According to vdW-DF-cx, Bi6Cu3S10I in #62 has a cell parameter a of 17.313 Å, a cell length b of 3.970 Å and a cell parameter along the c axis of 27.140 Å. As measured, Bi6Cu3S10I (Pnma) has a = 17.476, b = 4.008, c = 27.391 Å (296 K, diffraction, on the paper's own axes).

According to revTPSS, sinoite (disilicon dinitride oxide) has a V/N of 12.0 Å³ per atom. Experimentally, it has a volume of 11.76 Å³/atom (diffraction).

At the RPBE level, wurtzite silver monoiodide shows a C33 of 31.7 GPa, a C44 of 5.1 GPa and a C66 of 5.6 GPa. Experimentally, it has a C33 of 35.4 GPa (β, single crystal, 298 K, constant electric field), a C44 of 3.73 GPa (295 K) and a C66 of 3.99 GPa (wurtzite, 298 K).

According to optB88-vdW, tephroite (dimanganese silicate) has a shear modulus (isotropic average) of 43.4 GPa, a Young's modulus of a randomly oriented polycrystal of 116 GPa, a Poisson's ratio (polycrystalline average) of 0.341, a C11 of 151 GPa, a C12 of 88.6 GPa and a C13 of 81.6 GPa. In experiments on Mn2SiO4 (Pnma), the shear modulus is 54 GPa (olivine, single crystal, 298 K, isotropic average) and the Poisson's ratio is 0.314 (olivine, single crystal, 298 K, Hill average of single-crystal constants, resonance).

According to LDA, Ag2WO4 in Pnn2 has a theoretical E_g of 0.99 eV. When it is measured, the optical gap is 3.22 eV (at an unstated temperature, on a commercial sample).

According to HSE06+D3, calcium zinc oxysulfide (CaZnOS) in #186 has a theoretical E_g of 4.18 eV. As measured, CaZnOS (P63mc) has an optical gap of 4.5 eV (the peak of the host exciton's band, not its onset, at 10 K, by luminescence excitation spectroscopy, on a powder).

At the revTPSS level, Bi2MnTe4 in R-3m shows a local spin moment on Mn of 4.29 μ_B. Experimentally, it has an ordered moment of 4.04 μB (for Mn, 10 K, neutron powder diffraction).

At the vdW-DF3-opt2 level, pseudobrookite-type magnesium dititanate shows a cell parameter a of 3.733 Å, a cell length b of 9.743 Å and a cell parameter along the c axis of 10.037 Å. In the lab, it shows a = 3.745, b = 9.728, c = 9.99 Å (diffraction, on the paper's own axes).

According to r2SCANh, K2EuSiSe5 in P21/c has a formation energy of -1.31 eV per atom.

At the HSE06+D3 level, half-Heusler HfPdSn in F-43m shows a theoretical smallest direct gap of 1.78 eV.

According to HSEsol, molybdenum(II) iodide (MoI2) in #64 has a theoretical E_g of 2.65 eV.

According to PBE, spinel zinc manganese oxide (remark: the highest polar mode's) has a frequency of the q = 0 transverse optical mode of 577 cm-1.

According to HSE06+D3, barium diazide (Ba(N3)2) in #11 has a theoretical E_g of 5.12 eV.

At the r2SCAN0 level, BaMnO3 in P63mc shows a theoretical smallest direct gap of 5.09 eV.

At the PBEsol level, double perovskite barium gadolinium niobate in #87 shows a formation energy of -3.15 eV per atom.

According to B3LYP, LiMgVO4 (lithium magnesium vanadium oxide) in #63 has a cell parameter a of 5.673 Å, a cell length b of 8.624 Å and a cell parameter along the c axis of 6.242 Å. In experiments on it, a = 5.628, b = 8.612, c = 6.238 Å (293 K, diffraction, on the paper's own axes).